Simulation summary

r2SCAN run on KIr2O4 (#166) finished: calculated E_gap = 0.00 eV
r2SCAN run on KMo2O4 (#15) finished: mean atomic volume = 13.5 Å³/atom
r2SCAN run on Sc8In23MoS47Cl (#1) finished: modulus of rigidity = 30 GPa, Young modulus = 79 GPa
r2SCAN run on SrNb2O6 (#162) finished: mean atomic volume = 14.4 Å³/atom; vs experiment: SrNb2O6 (P21/c): volume = 13.18 Å³/atom (diffraction)